Relaxed structures from a DFT study of interstitial Cr in Ga2O3 (R-3c)

They can include metastable forms and reference structures, such as a clean host or a free molecule. Learned potentials proposed many of the starting structures, and made any amorphous part.

A periodic cell (CrGa32O48), relaxed in r2SCAN with forces of up to 0.12 eV/Å left:
81
Lattice="-4.9855 -8.6352 0 -9.971 0 0 -4.9855 -2.8784 -8.9624" pbc="T T T"
Ga -9.977 -8.649 -8.677
Ga -12.471 -4.306 -8.676
Ga -7.463 -4.319 -8.678
Ga -14.951 -8.634 -8.522
O -9.182 -7.067 -7.898
O -11.502 -5.784 -7.893
O -9.227 -4.413 -7.895
O -6.722 -2.748 -7.852
O -13.957 -10.079 -7.829
O -8.99 -10.077 -7.849
O -16.699 -8.78 -7.828
O -11.697 -8.752 -7.823
O -14.203 -7.049 -7.823
O -6.507 -5.757 -7.829
O -14.198 -4.448 -7.846
O -11.704 -2.762 -7.821
Ga -12.474 -7.198 -6.994
Ga -7.465 -7.212 -7
Ga -9.964 -2.864 -6.995
Ga -4.985 -2.881 -7.027
Ga -9.962 -5.756 -6.72
Ga -17.449 -10.091 -6.424
Ga -12.451 -10.074 -6.426
Ga -14.963 -5.752 -6.423
O -15.707 -10.191 -5.605
O -10.726 -10.235 -5.609
O -13.226 -8.514 -5.603
O -8.219 -8.521 -5.628
O -15.921 -7.204 -5.601
O -13.229 -5.899 -5.623
O -8.18 -5.878 -5.561
O -5.727 -4.186 -5.607
O -13.458 -2.873 -5.603
O -8.455 -2.865 -5.625
O -10.948 -7.244 -5.546
O -10.761 -4.167 -5.544
Ga -9.941 -8.704 -4.791
Ga -14.951 -8.632 -4.772
Ga -12.523 -4.317 -4.783
Ga -7.446 -4.273 -4.788
Cr -9.967 -5.759 -4.454
Ga -12.498 -7.238 -4.174
Ga -7.416 -7.204 -4.179
Ga -4.989 -2.884 -4.19
Ga -9.992 -2.811 -4.174
O -6.48 -8.649 -3.36
O -9.169 -7.376 -3.425
O -14.217 -7.329 -3.356
O -11.788 -5.631 -3.407
O -8.971 -4.253 -3.426
O -4.026 -4.31 -3.36
O -6.71 -2.997 -3.359
O -9.211 -1.279 -3.355
O -4.231 -1.332 -3.357
O -11.484 -8.646 -3.344
O -6.714 -5.618 -3.344
O -11.716 -2.998 -3.342
Ga -4.981 -5.763 -2.539
Ga -7.486 -1.439 -2.537
Ga -2.489 -1.431 -2.54
Ga -9.984 -5.761 -2.222
Ga -9.972 -8.653 -1.971
Ga -12.479 -4.307 -1.965
Ga -7.469 -4.315 -1.971
Ga -14.956 -8.635 -1.936
O -13.219 -8.768 -1.111
O -8.236 -8.758 -1.139
O -10.715 -7.11 -1.061
O -5.745 -7.068 -1.116
O -13.438 -5.759 -1.129
O -8.436 -5.728 -1.062
O -5.741 -4.465 -1.138
O -10.765 -4.446 -1.056
O -8.242 -2.761 -1.136
O -3.241 -2.739 -1.134
O -10.951 -1.44 -1.114
O -5.981 -1.436 -1.132
Ga -4.99 -2.883 -0.433
Ga -12.48 -7.198 -0.283
Ga -7.471 -7.211 -0.288
Ga -9.964 -2.865 -0.285

A periodic cell (CrGa32O48, atomic moments summing to 1.8 μB), relaxed in r2SCAN with forces of up to 0.18 eV/Å left:
81
Lattice="-4.9855 -8.6352 0 -9.971 0 0 -4.9855 -2.8784 -8.9624" pbc="T T T"
Ga -9.971 -8.655 -8.685
Ga -12.478 -4.308 -8.684
Ga -7.462 -4.31 -8.686
Ga -14.956 -8.634 -8.504
O -9.168 -7.073 -7.92
O -11.516 -5.798 -7.921
O -9.231 -4.399 -7.917
O -13.948 -10.073 -7.82
O -8.992 -10.077 -7.844
O -16.703 -8.79 -7.815
O -11.68 -8.749 -7.807
O -14.218 -7.044 -7.813
O -6.521 -5.743 -7.813
O -14.198 -4.446 -7.841
O -11.71 -2.776 -7.808
O -6.723 -2.749 -7.842
Ga -12.487 -7.199 -7.02
Ga -7.463 -7.215 -7.021
Ga -9.961 -2.856 -7.021
Ga -4.985 -2.879 -7.029
Ga -9.971 -5.758 -6.785
Ga -17.457 -10.081 -6.422
Ga -12.455 -10.081 -6.424
Ga -14.957 -5.749 -6.423
O -15.709 -10.214 -5.606
O -10.733 -10.23 -5.6
O -13.212 -8.506 -5.605
O -8.229 -8.498 -5.606
O -15.939 -7.193 -5.601
O -10.894 -7.186 -5.556
O -13.21 -5.901 -5.607
O -8.263 -5.85 -5.562
O -10.747 -4.246 -5.562
O -5.719 -4.187 -5.599
O -13.458 -2.861 -5.594
O -8.469 -2.879 -5.603
Ga -9.951 -8.709 -4.787
Ga -14.954 -8.636 -4.784
Ga -12.533 -4.3 -4.787
Ga -7.426 -4.27 -4.788
Cr -9.97 -5.758 -4.469
Ga -12.517 -7.245 -4.174
Ga -7.407 -7.219 -4.175
Ga -4.986 -2.88 -4.179
Ga -9.986 -2.805 -4.175
O -6.482 -8.658 -3.368
O -11.471 -8.635 -3.361
O -14.224 -7.329 -3.363
O -9.189 -7.282 -3.399
O -11.69 -5.664 -3.4
O -6.732 -5.616 -3.357
O -9.038 -4.321 -3.406
O -4.004 -4.323 -3.361
O -11.71 -3.02 -3.359
O -6.727 -3.009 -3.358
O -9.206 -1.284 -3.363
O -4.231 -1.305 -3.356
Ga -4.986 -5.767 -2.539
Ga -7.484 -1.434 -2.538
Ga -2.483 -1.438 -2.54
Ga -9.97 -5.759 -2.167
Ga -9.977 -8.661 -1.942
Ga -14.956 -8.637 -1.933
Ga -12.479 -4.303 -1.942
Ga -7.454 -4.315 -1.943
O -8.229 -8.742 -1.153
O -8.26 -2.765 -1.153
O -13.217 -8.767 -1.12
O -5.744 -7.07 -1.121
O -13.422 -5.774 -1.147
O -5.724 -4.472 -1.148
O -3.238 -2.728 -1.147
O -10.949 -1.44 -1.118
O -5.991 -1.444 -1.142
O -10.709 -7.12 -1.042
O -8.423 -5.717 -1.038
O -10.775 -4.442 -1.04
Ga -4.985 -2.882 -0.454
Ga -12.479 -7.206 -0.276
Ga -7.462 -7.209 -0.278
Ga -9.969 -2.861 -0.276

A periodic cell (CrGa32O48, charge +1, atomic moments summing to 4.4 μB), relaxed in r2SCAN with forces of up to 0.17 eV/Å left:
81
Lattice="-4.9855 -8.6352 0 -9.971 0 0 -4.9855 -2.8784 -8.9624" pbc="T T T"
Ga -9.975 -8.661 -8.691
Ga -12.47 -4.311 -8.69
Ga -7.454 -4.305 -8.7
Ga -14.947 -8.628 -8.469
O -9.149 -7.076 -7.966
O -9.232 -4.378 -7.96
O -11.496 -5.801 -7.943
O -13.946 -10.073 -7.794
O -8.993 -10.074 -7.83
O -16.7 -8.789 -7.794
O -11.678 -8.754 -7.809
O -14.191 -7.042 -7.794
O -6.484 -5.731 -7.845
O -14.179 -4.446 -7.837
O -11.717 -2.777 -7.807
O -6.723 -2.751 -7.837
Ga -12.456 -7.195 -7.008
Ga -7.443 -7.189 -7.044
Ga -9.973 -2.862 -7.021
Ga -4.979 -2.884 -7.028
Ga -9.92 -5.754 -6.842
Ga -17.46 -10.073 -6.407
Ga -12.461 -10.086 -6.415
Ga -14.931 -5.754 -6.418
O -8.188 -5.836 -5.727
O -15.708 -10.229 -5.597
O -10.738 -10.23 -5.598
O -13.193 -8.499 -5.587
O -8.241 -8.48 -5.591
O -15.92 -7.203 -5.608
O -10.859 -7.154 -5.617
O -13.185 -5.897 -5.572
O -10.744 -4.291 -5.612
O -5.695 -4.188 -5.607
O -13.454 -2.854 -5.584
O -8.479 -2.901 -5.585
Ga -9.973 -8.698 -4.799
Ga -14.948 -8.643 -4.782
Ga -12.523 -4.285 -4.764
Ga -7.408 -4.3 -4.826
Cr -9.97 -5.758 -4.481
Ga -7.418 -7.231 -4.197
Ga -4.993 -2.873 -4.179
Ga -9.968 -2.819 -4.163
Ga -12.533 -7.216 -4.136
O -6.486 -8.662 -3.377
O -11.462 -8.615 -3.377
O -14.246 -7.329 -3.354
O -6.756 -5.619 -3.39
O -4.021 -4.313 -3.353
O -11.699 -3.036 -3.37
O -6.748 -3.017 -3.375
O -9.202 -1.286 -3.363
O -4.233 -1.287 -3.364
O -9.196 -7.226 -3.349
O -9.082 -4.363 -3.344
O -11.753 -5.68 -3.234
Ga -2.48 -1.444 -2.555
Ga -5.009 -5.763 -2.543
Ga -7.48 -1.431 -2.547
Ga -10.021 -5.763 -2.12
Ga -7.485 -4.321 -1.954
Ga -9.968 -8.654 -1.941
Ga -14.961 -8.633 -1.933
Ga -12.498 -4.327 -1.917
O -8.223 -8.739 -1.155
O -5.75 -4.475 -1.167
O -8.263 -2.762 -1.152
O -3.241 -2.727 -1.167
O -5.994 -1.444 -1.167
O -13.217 -8.765 -1.125
O -5.762 -7.07 -1.124
O -13.456 -5.785 -1.116
O -10.947 -1.442 -1.131
O -10.709 -7.139 -1.002
O -8.445 -5.716 -1.018
O -10.791 -4.441 -0.995
Ga -4.993 -2.888 -0.492
Ga -12.486 -7.211 -0.261
Ga -7.471 -7.205 -0.271
Ga -9.965 -2.855 -0.27

A periodic cell (CrGa32O48, charge +1, atomic moments summing to 2.6 μB), relaxed in r2SCAN with forces of up to 0.15 eV/Å left:
81
Lattice="-4.9855 -8.6352 0 -9.971 0 0 -4.9855 -2.8784 -8.9624" pbc="T T T"
Ga -9.97 -8.654 -8.685
Ga -12.478 -4.309 -8.685
Ga -7.463 -4.31 -8.685
Ga -14.956 -8.635 -8.508
O -9.167 -7.072 -7.917
O -11.515 -5.798 -7.919
O -9.233 -4.4 -7.915
O -13.949 -10.07 -7.82
O -8.99 -10.075 -7.845
O -16.7 -8.79 -7.817
O -11.68 -8.748 -7.809
O -14.218 -7.046 -7.816
O -6.522 -5.744 -7.812
O -14.198 -4.448 -7.843
O -11.708 -2.777 -7.81
O -6.724 -2.748 -7.843
Ga -12.489 -7.2 -7.02
Ga -7.462 -7.217 -7.019
Ga -9.96 -2.855 -7.021
Ga -4.984 -2.879 -7.03
Ga -9.973 -5.758 -6.783
Ga -17.456 -10.081 -6.423
Ga -12.455 -10.081 -6.425
Ga -14.957 -5.75 -6.424
O -15.709 -10.213 -5.606
O -10.734 -10.23 -5.6
O -13.213 -8.506 -5.605
O -8.228 -8.498 -5.605
O -15.94 -7.195 -5.602
O -10.896 -7.189 -5.556
O -13.211 -5.901 -5.608
O -8.263 -5.85 -5.559
O -10.748 -4.242 -5.56
O -5.717 -4.187 -5.599
O -13.46 -2.859 -5.597
O -8.471 -2.88 -5.605
Ga -9.952 -8.71 -4.787
Ga -14.954 -8.638 -4.782
Ga -12.536 -4.298 -4.789
Ga -7.424 -4.269 -4.789
Cr -9.97 -5.758 -4.476
Ga -12.518 -7.247 -4.173
Ga -7.404 -7.22 -4.173
Ga -4.986 -2.879 -4.18
Ga -9.987 -2.806 -4.174
O -6.48 -8.659 -3.365
O -11.469 -8.635 -3.358
O -14.225 -7.329 -3.362
O -9.19 -7.279 -3.402
O -11.683 -5.666 -3.403
O -6.73 -5.616 -3.355
O -9.04 -4.323 -3.406
O -4.001 -4.322 -3.36
O -11.712 -3.019 -3.357
O -6.727 -3.01 -3.357
O -9.205 -1.285 -3.362
O -4.23 -1.304 -3.356
Ga -4.985 -5.766 -2.538
Ga -7.484 -1.435 -2.538
Ga -2.484 -1.437 -2.538
Ga -9.969 -5.758 -2.174
Ga -9.979 -8.662 -1.942
Ga -14.956 -8.637 -1.932
Ga -12.479 -4.3 -1.943
Ga -7.452 -4.316 -1.943
O -8.232 -8.74 -1.151
O -8.26 -2.768 -1.152
O -13.216 -8.768 -1.119
O -5.743 -7.069 -1.119
O -13.419 -5.772 -1.148
O -5.723 -4.47 -1.146
O -3.24 -2.727 -1.145
O -10.951 -1.441 -1.117
O -5.991 -1.446 -1.142
O -10.708 -7.117 -1.045
O -8.426 -5.718 -1.041
O -10.775 -4.444 -1.044
Ga -4.985 -2.882 -0.451
Ga -12.478 -7.206 -0.277
Ga -7.462 -7.207 -0.277
Ga -9.971 -2.862 -0.276

A periodic cell (CrGa32O48, charge +3, atomic moments summing to 2.7 μB), relaxed in r2SCAN with forces of up to 0.32 eV/Å left:
81
Lattice="-4.9855 -8.6352 0 -9.971 0 0 -4.9855 -2.8784 -8.9624" pbc="T T T"
Ga -14.947 -8.649 -8.614
Ga -9.948 -8.633 -8.615
Ga -12.463 -4.316 -8.612
O -13.932 -10.103 -7.781
O -8.96 -10.046 -7.803
O -16.663 -8.798 -7.802
O -11.696 -8.796 -7.798
O -14.212 -7.053 -7.797
O -9.199 -7.028 -7.779
O -11.444 -5.747 -7.797
O -6.626 -5.684 -7.802
O -14.227 -4.465 -7.779
O -9.065 -4.365 -7.803
O -6.707 -2.91 -7.803
O -11.735 -2.751 -7.801
Ga -7.465 -7.284 -7.009
Ga -12.451 -7.201 -6.986
Ga -10.036 -2.843 -7.011
Ga -4.904 -2.836 -7.011
Ga -7.467 -4.32 -6.673
Ga -17.438 -10.077 -6.384
Ga -12.456 -9.993 -6.358
Ga -14.868 -5.8 -6.357
Ga -10.03 -5.81 -6.354
O -10.721 -10.251 -5.591
O -15.678 -10.22 -5.574
O -13.23 -8.477 -5.568
O -8.225 -8.484 -5.573
O -15.959 -7.173 -5.59
O -10.961 -7.237 -5.565
O -13.166 -5.891 -5.567
O -8.236 -5.747 -5.553
O -5.849 -4.278 -5.554
O -10.677 -4.178 -5.592
O -13.456 -2.896 -5.573
O -8.317 -2.941 -5.554
Ga -14.947 -8.624 -4.752
Ga -9.97 -8.649 -4.751
Ga -12.439 -4.326 -4.752
Cr -7.466 -4.32 -4.3
Ga -12.454 -7.2 -4.122
Ga -7.47 -7.209 -4.143
Ga -9.967 -2.874 -4.144
Ga -4.964 -2.878 -4.144
O -6.458 -8.635 -3.378
O -9.211 -7.289 -3.362
O -4.022 -4.345 -3.364
O -11.707 -3.034 -3.378
O -9.169 -1.323 -3.362
O -4.234 -1.289 -3.376
O -11.471 -8.649 -3.328
O -14.198 -7.324 -3.326
O -11.69 -5.623 -3.328
O -6.742 -5.686 -3.197
O -9.012 -4.264 -3.197
O -6.646 -3.009 -3.197
Ga -2.48 -1.441 -2.723
Ga -9.981 -5.77 -2.465
Ga -4.953 -5.771 -2.466
Ga -7.468 -1.419 -2.464
Ga -14.925 -8.63 -1.939
Ga -9.977 -8.626 -1.939
Ga -12.453 -4.341 -1.941
Ga -7.467 -4.322 -1.697
O -8.193 -8.706 -1.204
O -3.308 -2.761 -1.203
O -10.898 -1.501 -1.202
O -13.214 -8.777 -1.074
O -10.709 -7.074 -1.076
O -13.434 -5.751 -1.076
O -5.727 -7.111 -1.044
O -8.48 -5.756 -1.03
O -5.717 -4.482 -1.032
O -10.75 -4.434 -1.043
O -8.201 -2.728 -1.03
O -5.923 -1.419 -1.041
Ga -12.452 -7.2 -0.281
Ga -7.472 -7.18 -0.269
Ga -9.936 -2.888 -0.268
Ga -4.989 -2.898 -0.269
Ga -2.481 -1.445 -0.13

A periodic cell (CrGa32O48, charge +1, net moment 3 μB), relaxed in HSE06 with forces of up to 0.10 eV/Å left:
81
Lattice="-4.9855 -8.6352 0 -9.971 0 0 -4.9855 -2.8784 -8.9624" pbc="T T T"
Ga -9.976 -8.653 -8.678
Ga -12.474 -4.305 -8.678
Ga -7.461 -4.315 -8.678
Ga -14.956 -8.635 -8.488
O -9.173 -7.069 -7.911
O -11.509 -5.794 -7.913
O -9.231 -4.407 -7.909
O -13.954 -10.073 -7.816
O -8.988 -10.074 -7.848
O -16.701 -8.784 -7.813
O -11.69 -8.747 -7.815
O -14.214 -7.048 -7.812
O -6.518 -5.753 -7.818
O -14.197 -4.45 -7.845
O -11.701 -2.769 -7.816
O -6.726 -2.747 -7.845
Ga -12.485 -7.198 -7.014
Ga -7.467 -7.213 -7.013
Ga -9.96 -2.86 -7.014
Ga -4.985 -2.879 -7.037
Ga -9.973 -5.757 -6.783
Ga -17.455 -10.083 -6.417
Ga -12.454 -10.077 -6.417
Ga -14.96 -5.75 -6.417
O -15.708 -10.214 -5.601
O -10.73 -10.227 -5.604
O -13.216 -8.505 -5.6
O -8.227 -8.502 -5.605
O -15.941 -7.196 -5.597
O -10.892 -7.193 -5.559
O -13.216 -5.901 -5.607
O -8.263 -5.842 -5.562
O -10.754 -4.245 -5.563
O -5.722 -4.185 -5.604
O -13.458 -2.865 -5.601
O -8.468 -2.876 -5.603
Ga -9.951 -8.706 -4.79
Ga -14.955 -8.637 -4.776
Ga -12.533 -4.302 -4.789
Ga -7.428 -4.268 -4.79
Cr -9.97 -5.758 -4.477
Ga -12.514 -7.248 -4.172
Ga -7.407 -7.215 -4.172
Ga -4.985 -2.879 -4.185
Ga -9.989 -2.81 -4.171
O -6.482 -8.652 -3.361
O -11.473 -8.639 -3.359
O -14.219 -7.331 -3.358
O -9.185 -7.276 -3.398
O -11.682 -5.673 -3.4
O -6.725 -5.616 -3.356
O -9.045 -4.32 -3.402
O -4.001 -4.32 -3.364
O -11.713 -3.015 -3.357
O -6.724 -3.01 -3.362
O -9.21 -1.288 -3.358
O -4.232 -1.304 -3.361
Ga -4.982 -5.766 -2.545
Ga -7.486 -1.438 -2.544
Ga -2.486 -1.434 -2.544
Ga -9.968 -5.76 -2.175
Ga -9.979 -8.657 -1.948
Ga -14.956 -8.637 -1.924
Ga -12.474 -4.304 -1.949
Ga -7.456 -4.317 -1.948
O -13.214 -8.77 -1.117
O -8.239 -8.748 -1.145
O -10.71 -7.111 -1.052
O -5.744 -7.066 -1.116
O -13.423 -5.763 -1.143
O -5.727 -4.468 -1.15
O -10.768 -4.447 -1.05
O -8.25 -2.769 -1.146
O -3.24 -2.733 -1.149
O -10.952 -1.443 -1.114
O -5.986 -1.443 -1.146
O -8.431 -5.722 -1.048
Ga -4.984 -2.882 -0.472
Ga -12.48 -7.201 -0.284
Ga -7.466 -7.212 -0.284
Ga -9.964 -2.864 -0.284

A periodic cell (CrGa32O48), relaxed in HSE06 with forces of up to 0.16 eV/Å left:
81
Lattice="-4.9855 -8.6352 0 -9.971 0 0 -4.9855 -2.8784 -8.9624" pbc="T T T"
Ga -9.978 -8.642 -8.687
Ga -12.464 -4.31 -8.684
Ga -7.47 -4.324 -8.685
Ga -14.954 -8.635 -8.478
O -8.992 -10.083 -7.87
O -9.196 -7.068 -7.888
O -11.493 -5.774 -7.886
O -14.205 -4.441 -7.867
O -9.222 -4.429 -7.887
O -6.715 -2.747 -7.868
O -13.952 -10.07 -7.82
O -16.696 -8.787 -7.819
O -11.682 -8.744 -7.796
O -14.216 -7.049 -7.818
O -6.526 -5.748 -7.797
O -11.702 -2.779 -7.795
Ga -12.481 -7.178 -7.001
Ga -7.486 -7.224 -7.004
Ga -9.943 -2.872 -7.002
Ga -4.985 -2.879 -7.043
Ga -9.97 -5.758 -6.672
Ga -17.434 -10.113 -6.43
Ga -12.437 -10.046 -6.43
Ga -14.994 -5.75 -6.43
O -8.208 -8.545 -5.684
O -13.262 -5.893 -5.684
O -8.439 -2.838 -5.682
O -15.7 -10.207 -5.593
O -10.711 -10.211 -5.62
O -13.224 -8.501 -5.593
O -15.943 -7.205 -5.591
O -10.932 -7.191 -5.567
O -8.254 -5.872 -5.576
O -10.727 -4.213 -5.572
O -5.744 -4.177 -5.618
O -13.455 -2.889 -5.618
Ga -9.909 -8.682 -4.825
Ga -14.955 -8.636 -4.76
Ga -12.532 -4.346 -4.828
Ga -7.468 -4.243 -4.824
Cr -9.966 -5.758 -4.269
Ga -12.491 -7.238 -4.165
Ga -7.421 -7.201 -4.166
Ga -4.985 -2.879 -4.187
Ga -9.992 -2.828 -4.164
O -9.133 -7.534 -3.491
O -11.925 -5.584 -3.493
O -8.851 -4.15 -3.487
O -6.474 -8.657 -3.357
O -14.225 -7.332 -3.357
O -4.065 -4.295 -3.355
O -6.674 -2.965 -3.357
O -4.217 -1.372 -3.354
O -9.206 -1.279 -3.355
O -11.492 -8.639 -3.342
O -6.715 -5.634 -3.342
O -11.702 -2.994 -3.342
Ga -4.98 -5.757 -2.546
Ga -7.479 -1.444 -2.545
Ga -2.493 -1.436 -2.545
Ga -9.974 -5.767 -2.108
Ga -9.966 -8.645 -2.003
Ga -12.47 -4.319 -2.005
Ga -7.479 -4.315 -2.003
Ga -14.956 -8.637 -1.934
O -13.218 -8.767 -1.111
O -8.235 -8.761 -1.136
O -5.745 -7.071 -1.113
O -13.437 -5.761 -1.135
O -5.75 -4.46 -1.129
O -8.242 -2.759 -1.134
O -3.238 -2.755 -1.127
O -10.95 -1.443 -1.111
O -5.97 -1.431 -1.127
O -10.71 -7.157 -0.985
O -8.398 -5.702 -0.984
O -10.809 -4.427 -0.988
Ga -4.986 -2.882 -0.435
Ga -12.483 -7.201 -0.283
Ga -7.467 -7.213 -0.283
Ga -9.965 -2.865 -0.284

A periodic cell (CrGa32O48, net moment 4 μB), relaxed in HSE06 with forces of up to 0.14 eV/Å left:
81
Lattice="-4.9855 -8.6352 0 -9.971 0 0 -4.9855 -2.8784 -8.9624" pbc="T T T"
Ga -9.982 -8.642 -8.683
Ga -12.464 -4.308 -8.685
Ga -7.462 -4.322 -8.688
Ga -14.954 -8.628 -8.412
O -8.996 -10.08 -7.866
O -9.197 -7.064 -7.907
O -11.493 -5.779 -7.901
O -14.2 -4.441 -7.868
O -9.222 -4.414 -7.915
O -6.714 -2.742 -7.861
O -13.947 -10.069 -7.805
O -16.705 -8.78 -7.809
O -11.676 -8.729 -7.778
O -14.209 -7.04 -7.808
O -6.513 -5.749 -7.815
O -11.711 -2.77 -7.806
Ga -12.474 -7.163 -7.004
Ga -7.491 -7.21 -7.018
Ga -9.952 -2.875 -7.02
Ga -4.982 -2.877 -7.047
Ga -9.954 -5.737 -6.711
Ga -17.443 -10.106 -6.428
Ga -12.433 -10.05 -6.422
Ga -14.984 -5.744 -6.433
O -8.208 -8.534 -5.663
O -13.25 -5.895 -5.661
O -8.447 -2.844 -5.658
O -15.696 -10.204 -5.602
O -10.712 -10.202 -5.608
O -13.199 -8.486 -5.586
O -15.931 -7.205 -5.596
O -8.243 -5.862 -5.642
O -10.741 -4.225 -5.626
O -5.744 -4.175 -5.624
O -13.458 -2.881 -5.615
O -10.86 -7.12 -5.52
Ga -9.9 -8.686 -4.796
Ga -14.944 -8.637 -4.767
Ga -12.535 -4.332 -4.822
Ga -7.466 -4.26 -4.835
Ga -12.521 -7.237 -4.152
Ga -7.388 -7.226 -4.185
Cr -9.971 -5.769 -4.237
Ga -5.001 -2.881 -4.193
Ga -9.989 -2.808 -4.192
O -8.933 -4.229 -3.489
O -6.464 -8.675 -3.367
O -11.478 -8.624 -3.352
O -9.092 -7.499 -3.438
O -14.238 -7.331 -3.354
O -11.92 -5.591 -3.447
O -6.732 -5.63 -3.365
O -4.069 -4.296 -3.366
O -11.698 -3.008 -3.366
O -6.715 -2.988 -3.374
O -4.227 -1.365 -3.357
O -9.196 -1.285 -3.367
Ga -2.489 -1.447 -2.553
Ga -4.994 -5.754 -2.547
Ga -7.475 -1.438 -2.549
Ga -9.955 -8.663 -1.978
Ga -9.991 -5.791 -2.021
Ga -12.486 -4.319 -1.99
Ga -7.477 -4.319 -1.991
Ga -14.959 -8.639 -1.93
O -13.219 -8.771 -1.122
O -8.224 -8.768 -1.134
O -5.751 -7.068 -1.117
O -13.445 -5.764 -1.131
O -5.751 -4.465 -1.146
O -8.248 -2.766 -1.15
O -3.239 -2.753 -1.146
O -10.949 -1.445 -1.119
O -5.977 -1.444 -1.145
O -10.713 -7.181 -0.973
O -8.397 -5.704 -0.984
O -10.814 -4.429 -0.989
Ga -4.986 -2.89 -0.459
Ga -12.495 -7.203 -0.281
Ga -7.466 -7.22 -0.282
Ga -9.963 -2.862 -0.29

A periodic cell (CrGa32O48, net moment 2 μB), relaxed in HSE06 with forces of up to 0.11 eV/Å left:
81
Lattice="-4.9855 -8.6352 0 -9.971 0 0 -4.9855 -2.8784 -8.9624" pbc="T T T"
Ga -9.976 -8.653 -8.679
Ga -12.474 -4.305 -8.678
Ga -7.461 -4.315 -8.679
Ga -14.957 -8.634 -8.481
O -9.174 -7.069 -7.914
O -11.51 -5.795 -7.917
O -9.231 -4.405 -7.911
O -13.953 -10.075 -7.815
O -8.99 -10.076 -7.848
O -16.704 -8.784 -7.81
O -11.688 -8.748 -7.812
O -14.215 -7.045 -7.809
O -6.519 -5.752 -7.818
O -14.197 -4.449 -7.843
O -11.704 -2.769 -7.813
O -6.726 -2.747 -7.844
Ga -12.484 -7.198 -7.015
Ga -7.468 -7.212 -7.015
Ga -9.961 -2.861 -7.015
Ga -4.985 -2.879 -7.036
Ga -9.973 -5.757 -6.786
Ga -17.456 -10.084 -6.416
Ga -12.453 -10.078 -6.417
Ga -14.96 -5.749 -6.416
O -15.707 -10.215 -5.601
O -10.728 -10.227 -5.604
O -13.215 -8.505 -5.6
O -8.227 -8.502 -5.604
O -15.94 -7.195 -5.595
O -10.888 -7.189 -5.561
O -13.216 -5.901 -5.605
O -8.265 -5.842 -5.565
O -10.754 -4.251 -5.569
O -5.724 -4.185 -5.603
O -13.457 -2.866 -5.598
O -8.467 -2.875 -5.6
Ga -9.951 -8.705 -4.79
Ga -14.955 -8.637 -4.778
Ga -12.531 -4.305 -4.788
Ga -7.43 -4.269 -4.789
Cr -9.97 -5.758 -4.471
Ga -12.513 -7.247 -4.172
Ga -7.409 -7.214 -4.173
Ga -4.985 -2.879 -4.184
Ga -9.988 -2.81 -4.172
O -6.483 -8.652 -3.365
O -11.474 -8.64 -3.364
O -14.219 -7.331 -3.359
O -9.183 -7.276 -3.393
O -11.686 -5.672 -3.397
O -6.726 -5.616 -3.358
O -9.045 -4.319 -3.4
O -4.003 -4.322 -3.366
O -11.712 -3.015 -3.36
O -6.724 -3.009 -3.362
O -9.21 -1.288 -3.358
O -4.232 -1.303 -3.361
Ga -4.983 -5.767 -2.546
Ga -7.486 -1.437 -2.545
Ga -2.484 -1.435 -2.546
Ga -9.968 -5.76 -2.168
Ga -9.977 -8.657 -1.948
Ga -14.955 -8.637 -1.926
Ga -12.474 -4.306 -1.948
Ga -7.457 -4.317 -1.948
O -5.727 -4.471 -1.153
O -3.237 -2.733 -1.152
O -13.214 -8.769 -1.118
O -8.235 -8.749 -1.147
O -5.744 -7.068 -1.119
O -13.423 -5.765 -1.142
O -8.251 -2.767 -1.148
O -10.95 -1.441 -1.114
O -5.987 -1.441 -1.147
O -10.71 -7.113 -1.05
O -8.429 -5.72 -1.044
O -10.768 -4.446 -1.047
Ga -4.984 -2.882 -0.476
Ga -12.48 -7.202 -0.283
Ga -7.466 -7.212 -0.284
Ga -9.964 -2.862 -0.283

A periodic cell (CrGa32O48), relaxed in DD-RSH-CAM:
81
Lattice="-4.9855 -8.6352 0 -9.971 0 0 -4.9855 -2.8784 -8.9624" pbc="T T T"
Ga -9.978 -8.64 -8.693
Ga -12.463 -4.31 -8.693
Ga -7.47 -4.323 -8.693
Ga -14.955 -8.635 -8.446
O -8.991 -10.086 -7.876
O -9.197 -7.068 -7.89
O -11.494 -5.772 -7.89
O -14.208 -4.439 -7.875
O -9.219 -4.428 -7.889
O -6.712 -2.744 -7.874
O -13.949 -10.066 -7.81
O -16.697 -8.791 -7.809
O -11.675 -8.738 -7.784
O -14.22 -7.048 -7.809
O -6.533 -5.745 -7.787
O -11.701 -2.787 -7.786
Ga -12.482 -7.167 -7
Ga -7.493 -7.229 -7.001
Ga -9.935 -2.875 -7.001
Ga -4.984 -2.879 -7.042
Ga -9.969 -5.756 -6.689
Ga -17.432 -10.122 -6.438
Ga -12.431 -10.038 -6.437
Ga -15.006 -5.75 -6.437
O -8.207 -8.557 -5.7
O -13.276 -5.89 -5.7
O -8.432 -2.831 -5.697
O -15.697 -10.216 -5.59
O -10.707 -10.208 -5.621
O -13.22 -8.492 -5.588
O -15.952 -7.207 -5.588
O -10.914 -7.164 -5.569
O -8.279 -5.872 -5.575
O -10.716 -4.244 -5.571
O -5.751 -4.175 -5.62
O -13.454 -2.896 -5.621
Ga -9.9 -8.684 -4.834
Ga -14.956 -8.637 -4.752
Ga -12.541 -4.358 -4.837
Ga -7.473 -4.235 -4.835
Ga -12.499 -7.245 -4.17
Ga -7.418 -7.203 -4.17
Cr -9.972 -5.758 -4.233
Ga -4.985 -2.879 -4.188
Ga -9.994 -2.822 -4.169
O -9.128 -7.55 -3.515
O -11.944 -5.588 -3.518
O -8.841 -4.132 -3.515
O -6.474 -8.659 -3.359
O -14.23 -7.332 -3.356
O -4.068 -4.296 -3.357
O -6.67 -2.962 -3.357
O -4.216 -1.377 -3.356
O -9.206 -1.276 -3.357
O -11.493 -8.635 -3.341
O -6.718 -5.637 -3.34
O -11.698 -2.998 -3.341
Ga -4.981 -5.755 -2.542
Ga -7.477 -1.444 -2.542
Ga -2.495 -1.439 -2.542
Ga -9.965 -8.638 -2.015
Ga -9.967 -5.763 -2.048
Ga -12.464 -4.324 -2.016
Ga -7.482 -4.316 -2.015
Ga -14.956 -8.636 -1.937
O -13.217 -8.768 -1.112
O -8.234 -8.757 -1.138
O -5.743 -7.069 -1.112
O -13.434 -5.764 -1.138
O -5.748 -4.459 -1.134
O -8.244 -2.759 -1.139
O -3.238 -2.755 -1.133
O -10.952 -1.442 -1.111
O -5.969 -1.431 -1.132
O -10.707 -7.17 -0.957
O -8.382 -5.692 -0.954
O -10.821 -4.42 -0.957
Ga -4.985 -2.882 -0.446
Ga -12.482 -7.203 -0.276
Ga -7.463 -7.212 -0.275
Ga -9.965 -2.861 -0.277
